{"formula": "cubic NaBrO3", "sg": "P213", "xc": "r²SCANh", "C33 [GPa]": 63.3, "C44 [GPa]": 17.3, "C66 [GPa]": 17.3, "observed": "C44 15 GPa (cubic, single crystal, 298 K)"}
{"formula": "B1 KF", "xc": "rVV10", "longitudinal sound speed cl [km/s]": 4.91, "transverse sound velocity [km/s]": 2.71, "Debye temperature (ΘD) [K]": 331, "observed": "longitudinal speed of sound 4.618 km/s (rock salt, 295 K, Hill average of single-crystal constants, ultrasonic pulse), transverse speed of sound 2.59 km/s (at 298 K), Debye temperature 336 K (cubic)"}